Simulation summary

| crystal | space group | case | theory | remark | result | observed |
|---|---|---|---|---|---|---|
| NiSO4·H2O | C2/c, no. 15 | - | HSEsol, Reuss's bound, as under hydrostatic pressure | - | bulk modulus 65 GPa | bulk modulus = 60 GPa (monoclinic kieserite type (alpha), high-pressure crystallography) |
| LiEuPSe4 | Ama2, no. 40 | - | optB88-vdW | - | volume 25.4 Å³ per atom | - |
| Cr2GaC | P6_3/mmc, no. 194 | - | revTPSS | in its own antiferromagnetic order | magnetic moment 0.00 μB per atom | - |
| NbFeSb | F-43m, no. 216 | - | HSEsol | - | spin moment of Nb 0.00 μB; spin moment of Fe 0.00 μB | - |
| NiO | Fm-3m | - | optB86b-vdW | - | lattice constant a 4.158 Å | a = 4.18 Å |
| Cu3Mg(OH)6Cl2 | P-3m1 | - | rev-vdW-DF2 | - | formation energy -1.11 eV per atom | - |
| TlCl | Pm-3m, no. 221 | at the r2SCAN+D4 geometry | DFT (r2SCAN) | of the electrons alone, at long wavelengths | refractive index 2.23; birefringence 0.000 | refractive index = 2.193 (single crystal) |
| β-MnS | F-43m | - | r2SCAN+D3 | - | lattice constant a 5.504 Å | a = 5.6 Å (β, cF8) |
| CuAs2O4 | P42/mbc | - | RPBE | it relaxed far from the starting structure | volume 22.9 Å³ per atom | volume = 14.69 Å³/atom (diffraction) |
| SrSn2Se4 | Fdd2, no. 43 | - | r2SCAN+D3 | it relaxed far from the starting structure | volume 30.0 Å³ per atom | volume = 28.99 Å³/atom (293 K, diffraction) |
| RbPb2Cl5 | P2_1/c, no. 14 | - | r2SCANh | - | volume 28.6 Å³ per atom | - |
| B2 TiCo | - | - | r2SCAN+D4 | - | formation energy -0.40 eV per atom | formation enthalpy = -82.6 kJ/mol (298 K, direct synthesis calorimetry) |